DFT results

At the r²SCAN level, NpPuB8 (#65) shows a formation energy of -0.60 eV/atom.
According to PBE, LiOsAlSi (#216) has a formation energy of -0.31 eV/atom.
According to r²SCAN, half-Heusler TiRhBi has a formation energy of -0.60 eV/atom.
According to HSE06, CsFeO2 (#29) has a formation energy of -1.74 eV/atom.
According to r²SCAN, CrFeP (#62) has a formation energy of -0.51 eV/atom.
According to r2SCAN+rVV10, Zr3Te3SeS (#166) has a formation energy of -1.33 eV/atom.
At the r²SCAN level, KLa2FeO4 (#164) shows a formation energy of -2.66 eV/atom.
At the r²SCAN level, Li4SiS4 (P42/nmc) shows a formation energy of -1.34 eV/atom.
According to r2SCANh, La2WH6 (#225) has a formation energy of -0.51 eV/atom.
According to r²SCAN, U2RuIr5 (P4/mmm) has a formation energy of -0.65 eV/atom.
At the r²SCAN level, NbOsSb (#216) shows a formation energy of -0.39 eV/atom.
At the r²SCAN level, CoNiAl2 (#123) shows a formation energy of -0.61 eV/atom.
According to r²SCAN, CuPdTeSe3 (Pc) has a formation energy of -0.20 eV/atom.
At the PBE level, CeCu3Al6 (P-6m2) shows a formation energy of -0.28 eV/atom.
According to r²SCAN, Ta3Mn3SiB2 (#189) has a formation energy of -0.52 eV/atom.
According to r²SCAN, NaSrAgC4 (#160) has a formation energy of 0.25 eV/atom.
According to r²SCAN, CdIn2Te2Se2 (#5) has a formation energy of -0.61 eV/atom.
According to PBE, GdAl2Si2 (#164) has a formation energy of -0.39 eV/atom.
At the HSE06 level, HfI2Cl (#38) shows a formation energy of -1.31 eV/atom.
At the r²SCAN level, CaV2O5 (#63) shows a formation energy of -2.85 eV/atom.
At the r2SCAN+U level, LiVSiO4 (Imma) shows a formation energy of -2.75 eV/atom.
At the PBE level, cesium tetrafluoroarsenite (#4) shows a formation energy of -2.43 eV/atom.
According to r²SCAN, ordered Hf0.75Ti1.25Ga0.5Al0.5 (#164) has a formation energy of -0.40 eV/atom.
According to r2SCAN+rVV10, EuHgPb (#186) has a formation energy of -0.60 eV/atom.
At the HSEsol level, K2PdS2 (#71) shows a formation energy of -1.07 eV/atom.
According to r2SCAN+U, double perovskite Sr2CrOsO6 (#225) has a formation energy of -2.47 eV/atom.
According to r2SCAN+rVV10, AgScTe2 (#164) has a formation energy of -0.93 eV/atom.
At the HSE06 level, NaSb (#14) shows a formation energy of -0.40 eV/atom. Experiment gives it a formation enthalpy of -64 kJ/mol, or -0.33 eV/atom (298 K, thermochemical tables).
At the r²SCAN level, ScCoP (#62) (no spin) shows a formation energy of -1.13 eV/atom.
According to r2SCAN+U, Mn2Mo3O11 (C2) has a formation energy of -1.96 eV/atom.
At the HSE06 level, silver monoxide (#131) shows a formation energy of 0.19 eV/atom. As measured, Ag2O2 (P21/c) has a formation enthalpy of -24.3 kJ/mol (single crystal, 298 K).
According to HSE06, Ti2GeO6 (C2/m) has a formation energy of -2.66 eV/atom.